First-principles data

compound  symmetry  case  experiment  theory  result
FeO  I4/mmm  -  -  HSE  band gap by HSE06 2.22 eV
Sr2FeO3Br  P4/nmm  -  volume 16.72 Å³/atom (diffraction)  r2SCAN+U  volume 17.2 Å³/atom
TiNbOs2  Fm-3m  -  -  GGA-PBE  calculated band gap 0.00 eV
KLa2NbO6  P21/c  -  -  r2SCANh  volume 15.4 Å³/atom
dinickel diphosphate  P-31m  gap: HSE06, wavelength: 589, thickness: 500  -  r2SCAN+U with independent particles and HSE06's gap, at long wavelengths  long-wave refractive index by independent particles 1.67; long-wave birefringence by independent particles 0.035
YScCu2Ge2  P-3m1  element: H  -  the filling of voids (a learned potential's choice of filling)  H atoms taken up per formula unit 2
Na2Sn(OH)6  R-3  -  -  r2SCAN+rVV10  volume 9.2 Å³/atom
LuOI  P4/nmm  -  -  r2SCANh  net magnetic moment 0.00 μB/atom
Li2CaGe  P63mc  -  -  HSE  calculated band gap 0.54 eV
PbPoS3  Pnma  -  -  HSE  calculated least direct gap 1.38 eV
NpAlB4  Pbam  -  -  r²SCAN  volume 10.3 Å³/atom
La2PH3  P-3m1  -  -  r2SCANh  formation energy -1.14 eV/atom
vanadium phosphorus triselenide  P312  -  -  r2SCAN+rVV10  formation energy -0.53 eV/atom
Y2CuSe3Br  P3m1  -  -  r2SCAN+rVV10  volume 25.9 Å³/atom
LaAu3Al2  P6/mmm  -  -  GGA-PBE  volume 20.5 Å³/atom
NaLi2As  P-3m1  -  -  r2SCAN+rVV10  volume 18.5 Å³/atom
ScRhS3  P-1  -  -  r²SCAN  density 4.21 g/cm³; cohesive energy 5.02 eV/atom
Hg2AuTe2F  Pm  -  -  r2SCAN+D4  net magnetic moment 0.00 μB/atom
Sc2NiSi  Pmn21  -  -  GGA-PBE  calculated band gap 0.00 eV
RbMnCrTe2  I-4m2  -  -  r2SCAN+rVV10  volume 29.2 Å³/atom
PbV3O6(PO4)  Pna21  -  -  r2SCAN+U  volume 14.8 Å³/atom
Y2Fe6Co9Al2  R-3m  transition: Curie  -  PBE force theorem, Monte Carlo  Curie temperature by the force theorem 1025 K
Eu9O8Cl2  R-3m  -  -  GGA-PBE  formation energy -2.68 eV/atom
BeWO4  P21/c  -  -  r²SCAN  volume 16.0 Å³/atom
Li11Co2N7  C2  spin polarization neglected  -  r²SCAN  density 2.57 g/cm³; cohesive energy 3.34 eV/atom
Zr2MnCo2Ga  R-3m  -  -  r²SCAN  calculated band gap 0.00 eV
cotunnite hafnium(IV) oxide  -  -  HfO2 (phase not stated): formation enthalpy -273.6 kcal/mol (298.15 K, combustion calorimetry)  r²SCAN  formation energy -3.73 eV/atom
wurtzite Ge0.5Si0.5  P63mc  -  -  HSE  calculated least direct gap 1.10 eV
Li4MnN5  P-3  -  -  GGA-PBE  largest atomic moment 0.55 μB; magnetisation 0.00 T; lead of parallel spins over the best other order -26 meV per magnetic atom
CaAc2GeO6  R-3  -  -  HSE  volume 13.6 Å³/atom
RbHgBi  P4/nmm  -  -  r²SCAN  net magnetic moment 0.00 μB/atom
K6MgSi8  R-3  -  -  r²SCAN  volume 32.1 Å³/atom